Simulation summary

[PET-MAD-S 1.6 (machine-learned potential)] Al₄Ga₂PNAs₄ (space group No. 8), [001]–[010] shear strain: +4.5% (remark: without LO-TO splitting): highest phonon wavenumber at q = 0 (without LO–TO splitting) = 596 cm^-1
[CHGNet 0.3.0 (machine-learned potential)] NiCo (space group No. 166) (remark: without LO-TO splitting): highest phonon wavenumber at q = 0 (without LO–TO splitting) = 249 cm^-1
[r2SCAN] magnesium monosulfide (MgS) (space group No. 59) (remark: without LO-TO splitting): highest phonon wavenumber at q = 0 (without LO–TO splitting) = 426 cm^-1; vs experiment: MgS (Fm-3m): highest zone-centre phonon 240 cm⁻¹ (infrared spectroscopy)
[PBEsol] TaGa2Al (space group I-4m2) (remark: without LO-TO splitting): highest phonon wavenumber at q = 0 (without LO–TO splitting) = 296 cm^-1
[r2SCAN] PtCaP (space group No. 194) (remark: without LO-TO splitting): highest phonon wavenumber at q = 0 (without LO–TO splitting) = 337 cm^-1
[r2SCAN] La₄O (space group No. 221) (remark: without LO-TO splitting): highest phonon wavenumber at q = 0 (without LO–TO splitting) = 251 cm^-1
[HSE12] Cu2ZrAs2 (space group P-3m1) (remark: without LO-TO splitting): highest phonon wavenumber at q = 0 (without LO–TO splitting) = 225 cm^-1
[r2SCAN] YLa₂Al (space group No. 119) (remark: without LO-TO splitting): highest phonon wavenumber at q = 0 (without LO–TO splitting) = 174 cm^-1